Computed values

GGA-PBEsol run on orthorhombic Co2V [Immm] finished: lowest optical phonon at the zone centre (negative if imaginary) = 161.8 cm⁻¹
r²SCAN run on delafossite AlCuO2 [R-3m], uniaxial [0001] strain of -1% (remark: without LO-TO splitting) finished: top optical phonon = 793 cm⁻¹ [observed: unstrained AlCuO2 (rhombohedral delafossite, R-3m): highest zone-centre phonon = 767.2 cm⁻¹ (Raman spectroscopy)]
DFT-LDA run on trigonal HfMoSe3Te [P3m1] (remark: doubtful: it includes the strain energy of another functional's geometry) finished: energy of formation = -0.73 eV per atom
GGA-PBEsol run on rhombohedral As3BGa4Sb2 [R3m] (remark: without LO-TO splitting) finished: top optical phonon = 593 cm⁻¹